{"compound": "CaCu5-type LaNi5", "system": "-1.6% isotropic strain within the (0001) plane", "method": "WC", "net magnetization [Bohr magnetons per atom]": 0.2}
{"compound": "Ge3Si5", "space_group": "Cmm2", "system": "pressurized to 2 GPa", "method": "GGA-PBE", "cell length a [Å]": 7.817, "b [Å]": 7.827, "cell parameter along the c axis [Å]": 5.531, "density ρ [g/cm3]": 3.516, "avg. NN distance rNN [Å]": 2.380, "shortest Ge–neighbor distance in the first coordination shell [Å]": 2.406}
{"compound": "SrPtSb", "space_group": "P-6m2", "method": "WC", "density of states within about 0.2 eV of the Fermi energy [states/eV per atom]": 0.479, "average vF [10⁵ m/s]": 6.218}
{"compound": "HfZrGe2O8", "space_group": "Pmmm", "method": "GGA-PBE", "hole effective mass mh* harmonically averaged over directions [m_e]": 2.189, "arithmetic mean of the Voigt and Reuss shear moduli [GPa]": 97.03, "isotropic Young's modulus in the Voigt–Reuss–Hill (VRH) scheme [GPa]": 249.1}
{"compound": "AgCuAl", "space_group": "Imm2", "system": "under uniaxial strain of +3% in the [001] direction", "method": "GGA-PBE", "average volume per atom [Å³/atom]": 15}
{"compound": "Mn6AgZnN2", "space_group": "P4/mmm", "method": "GGA-PBE", "net magnetization [Bohr magnetons per atom]": 1.0}
{"compound": "CrSBr", "space_group": "Pmmn", "lab value": "optical gap 1.34 eV (295 K, exciton resonance from polarised reflectance)", "method": "GGA-PBE", "calculated VBM–CBM gap [eV]": 0.3}
{"compound": "alpha-quartz SiO2", "lab value": "SiO2 (P42/mnm): optical gap 8.75 eV (single crystal, 290 K, optical absorption threshold)", "method": "RPBE", "calculated Eg^dir [eV]": 6.234}
{"compound": "WReS2Se2", "space_group": "P-6m2", "method": "optB88-vdW", "average volume per atom [Å³/atom]": 20}
{"compound": "Y5AlAs6", "space_group": "P-6m2", "method": "PET-MAD-S 1.6+D3(BJ) (machine-learned potential)", "lowest zone-centre optic mode frequency (negative when imaginary) [cm⁻¹]": 35.76}
{"compound": "Ge3Si", "space_group": "P63mc", "method": "GGA-PBE", "average volume per atom [Å³/atom]": 23}
{"compound": "Tl4TiSnF12", "space_group": "P-3m1", "method": "r²SCAN+rVV10", "average volume per atom [Å³/atom]": 16}
{"compound": "MoVSn2Se8", "space_group": "P2/m", "system": "at 4 GPa", "method": "LDA", "density of states within about 0.4 eV of the Fermi energy [states/eV per atom]": 0.533}
{"compound": "Fe4Se3Te", "space_group": "Pmm2", "method": "GGA-PBEsol", "cell length a [Å]": 3.800, "b [Å]": 4.907, "cell parameter along the c axis [Å]": 6.590, "density ρ [g/cm3]": 7.944, "avg. NN distance rNN [Å]": 2.444, "shortest Fe–neighbor distance in the first coordination shell [Å]": 2.383}
{"compound": "AuSb2", "space_group": "Pa-3", "method": "GGA-PBEsol", "remark": "doubtful", "density of states within about 0.4 eV of the Fermi energy [states/eV per atom]": 0.460}
{"compound": "PbSrTi2O6", "space_group": "P4mm", "method": "GGA-PBEsol", "average volume per atom [Å³/atom]": 12}